Calculated properties

In the lab, unstrained CuAl2O4 (Fd-3m) shows a volume of 9.40 Å³/atom (diffraction). When CuAl2O4 in Fd-3m (+0.5% uniaxial strain along [001]) is calculated with GGA-PBEsol, the volume is 9 Å³/atom.
When Al3Co4Ti in #123 (under biaxial strain of +1.2% in the (110) plane) is calculated with GGA-PBEsol, the volume is 12 Å³/atom.
When CsGeBiCl6 in #149 is calculated with HISS, the volume is 37 Å³/atom.
When MgLa2ZrO6 in R-3 (+1% biaxial strain in the (0001) plane) is calculated with HSE06, the volume is 13 Å³/atom.
We ran HSE06 on CsCl-type AlIr (under biaxial strain of -0.75% in the (111) plane) and found that its volume is 13 Å³/atom.
When CdPt4U in #216 is calculated with r²SCAN (remark: not the ground state; doubtful), the volume is 18 Å³/atom.
When Sr2LuNbO6 in C2/m is calculated with GGA-PBEsol, the volume is 14 Å³/atom.
When Ni2Cu2InBi in P-6m2 is calculated with HSE06, the volume is 15 Å³/atom.
In experiments on C (P63/mmc), the volume is 8.82 Å³/atom (diffraction). When hexagonal graphite (C) is calculated with rVV10, the volume is 9 Å³/atom.
We ran LDA on NaBrF2 in #166 (pressurized to 5 GPa) and found that its volume is 15 Å³/atom.
We ran PET-OMAD-S (machine-learned potential) on In2Au4Ba3 in #12 (uniaxial [010] strain of -1.6%) and found that its volume is 28 Å³/atom.
We ran PET-OMat-S (machine-learned potential) on ordered W0.25Mo0.75 in #10 (uniaxial [001] strain of +1.5%) and found that its volume is 16 Å³/atom.
We ran SevenNet-l3i5 (machine-learned potential) on SnSb3 in #166 and found that its volume is 32 Å³/atom.
When Au5Rh3 in #119 is calculated with PET-OMat-S (machine-learned potential), the volume is 16 Å³/atom.
We ran GGA-PBEsol on Ca4H6BrCl in #12 (uniaxial [010] strain of +3%) and found that its volume is 14 Å³/atom.
When Sc2CaSiO6 in #9 is calculated with r²SCAN, the volume is 13 Å³/atom.